DFT (r2SCAN) gives rhombohedral Ti₂GaC (R3m) a volume of 14 Å³/atom.
DFT (PBEsol) predicts that trigonal Ag₃AlGa₂S₆ (P31c) has a volume of 18 Å³/atom.
DFT (r2SCAN) predicts that hexagonal ScNi₃Ga₂ (P6₃/mmc) (-3% uniaxial deformation along [0001]) has a volume of 13 Å³/atom.
DFT (PBEsol) gives tetragonal Ca₃Sc₂O₆ (I4/mmm) a volume of 14 Å³/atom.
DFT (LDA) predicts that tetragonal CrMnPt₆ (P4/mmm) has a volume of 14 Å³/atom.
optPBE-vdW gives tetragonal C₄H₈I₄Sn (P4̄2₁c) (under 1.5 GPa) a volume of 18 Å³/atom. In the lab, C4H8I4Sn (P-421c) at ambient pressure shows a volume of 19.25 Å³/atom (298 K, diffraction).
DFT (r2SCAN) predicts that tetragonal Na₂TlPTe₄ (I4̄2m) has a volume of 35 Å³/atom.
PET-OMat-S (machine-learned potential) gives rhombohedral AgGaSe₂ (silver gallium diselenide) (R3̄m) a volume of 25 Å³/atom. When AgGaSe2 (I-42d) is measured, the volume is 24.42 Å³/atom (diffraction).
r²SCAN+D3(BJ) predicts that AgNCO (P21/m) has a volume of 14 Å³/atom. When it is measured, the volume is 14.89 Å³/atom (diffraction).
DFT (PBEsol) gives tetragonal Zr₂MnIr₂CuAl₂ (P4̄m2) a volume of 15 Å³/atom.
CHGNet 0.3.0 (machine-learned potential) gives tetragonal MnFe₃Ni₁₂ (P4/mmm) (+0.5% uniaxial deformation along [110]) a volume of 11 Å³/atom.
MACE-MPA-0 (machine-learned potential) gives KCu4S3 (P4/mmm) (+1% biaxial strain in the (001) plane) a volume of 18 Å³/atom.
PET-OMAD-S (machine-learned potential) predicts that orthorhombic ZrCuAl (Imma) (+3% uniaxial deformation along [010]) has a volume of 16 Å³/atom.
PET-OMat-S (machine-learned potential) predicts that tetragonal Ti₂NiZn₅ (I4/mmm) (+0.5% (110) biaxial strain) has a volume of 14 Å³/atom.
PET-OMAD-S (machine-learned potential) gives hexagonal ZrGe₂ (zirconium digermanide) (P6/mmm) a volume of 19 Å³/atom. As measured, ZrGe2 (Cmcm) has a volume of 17.78 Å³/atom (diffraction).
PET-OMat-S (machine-learned potential) predicts that Hf2TiAl3C2 (P3m1) has a volume of 15 Å³/atom.
PET-MAD-S 1.6 (machine-learned potential) predicts that tetragonal Ag₄AlSnSb₂ (P4̄m2) has a volume of 21 Å³/atom.
DFT (LDA) predicts that monoclinic Ga₂Se₃S₂ (Cm) has a volume of 22 Å³/atom.
HISS predicts that cubic MoRu (Pm3̄m) has a volume of 15 Å³/atom.
vdW-DF-C09 predicts that cubic Ti₃Sn (Pm3̄m) has a volume of 18 Å³/atom.
r²SCAN+D4 gives monoclinic BaSrCuAsO (Cm) a volume of 23 Å³/atom.
vdW-DF2 gives tetragonal KAuH₃ (I4/mmm) a volume of 16 Å³/atom.
DFT (r2SCAN) predicts that tetragonal RbAlHf₂O₆ (P4/mmm) has a volume of 14 Å³/atom.
HSE06+D3(BJ) predicts that C6H8N2O3 (C2/c) has a volume of 9 Å³/atom. In experiments on it, the volume is 9.15 Å³/atom (120 K, diffraction).